{"compound": "M'-LuTaO4", "space_group": "P2/c, no. 13", "method": "DFT-r2SCAN", "theoretical density [g/cm3]": 9.771, "mean nearest-neighbour distance [Å]": 1.965, "unit cell dimension a [Å]": 5.054, "cell length b [Å]": 5.427, "unit-cell parameter c [Å]": 5.233, "conventional-cell β [degrees]": 96.06, "measured": "a = 5.237, b = 5.424, c = 5.058 Å (M'-type fergusonite, P2/a, ceramic, P2/a setting, powder XRD, on the paper's own axes); LuTaO4 (phase not stated): density 9.75 g/cm³"}
{"compound": "monoclinic Ge3SiO8", "space_group": "P2, no. 3", "system": "Bi incorporated on the Ge sublattice (site 1 of 3), 1 in 6", "method": "DFT-r2SCAN", "remark": "doubtful: the moment doesn't fit the electron count, so bands are partly filled on this k-mesh", "net μ_spin per cell [μB]": 0.503, "maximum site-projected spin moment [μB]": 0.115}